First-principles data

Formula; Space group; System; Method; Computed electronic band gap [eV]; measured
ordered In0.5Al0.5P; P-4m2, No. 115; -1.2% uniaxial strain parallel to [100]; GW (G0W0@LDA); 2.19; In0.5Al0.5P (alloy, F-43m): smallest direct gap 2.61 eV (film, 6e+17 carriers per cm³, p-type cladding layer in laser structure, photoreflectance)
Hf2CB; R-3m, No. 166; in the unit cell of Hf2CN; GGA-PBE; 0.00; -
ordered K0.25Li0.75Br; Pm-3m, No. 221; -; GGA-PBE; 4.11; -
W; -; (001)-plane biaxial strain: -2%; GGA-PBEsol; 0.00; unstrained W (Im-3m): band gap 0 eV (a metal, no gap)
In2Ni; I4/mcm, No. 140; -; GGA-PBEsol; 0.00; -
CaF2; Fm-3m; -1.5% biaxial strain in the (001) plane; HSE; 9.55; unstrained CaF2 (Fm-3m): band gap 11.8 eV
Ta2VB6; R-3m; -; rev-vdW-DF2; 0.00; -
NiCuSn2; P-3m1, No. 164; in the unit cell of AuCuSn2; GGA-PBEsol; 0.00; -
Pb2SnSe3; I4/mmm, No. 139; -; mBJ; 0.30; Pb2SnSe3 (alloy, Fm-3m): band gap 0.1 eV (film, doped, 2 K, infrared Landau-level magneto-spectroscopy)
NbRuNiAl; P4mm; -; GGA-PBEsol; 0.00; -
ordered Mg0.5Zn0.5O; P-6m2, No. 187; (0001) plane strained biaxially by +2%, remaining dimensions unchanged; WC; 1.04; Mg0.5Zn0.5O (alloy): band gap 4.5 eV (film)
Al2BAs3; P3m1; -; BLYP; 0.29; -
Cu2O; Pn-3m, No. 224; -; DFT-LDA; 0.59; band gap 2.17 eV (cuprite, single crystal, 1.2 K, optical absorption)
ordered Cs0.5Rb0.5F; P4/mmm, No. 123; -; GGA-PBEsol; 5.15; -
layered LiNbO2; -; -; HSE06@PBE; 2.43; -
rock-salt BaSe; -; (001)-plane biaxial strain: +2%; SCAN; 2.31; unstrained BaSe (Fm-3m): band gap 3.58 eV
zinc-blende BeS; -; -0.5% uniaxial strain parallel to [110]; rSCAN; 3.53; unstrained BeS (F-43m): band gap 5.5 eV
cubic RbMgF3; -; -; HSE06@PBE; 9.53; -
alpha-quartz SiO2; P3_121, No. 152; -; GW (G0W0@PBEsol); 8.83; band gap 8.9 eV (α-quartz)
K2S; Fm-3m, No. 225; -; GGA-PBEsol; 2.34; -
half-Heusler TiPdGe; -; -; HSE03; 0.85; -
MgGeN2; R-3m, No. 166; -; HSE06@PBE; 3.61; MgGeN2 (Pna21): band gap 4.28 eV (film, optical transmittance)
NaCl-type LiI; -; (001)-plane biaxial strain: +0.75%; HSE06@PBE; 5.25; unstrained LiI (Fm-3m): band gap 6.0 eV
TiNiGe half-Heusler; -; -; GGA-PBEsol; 0.65; -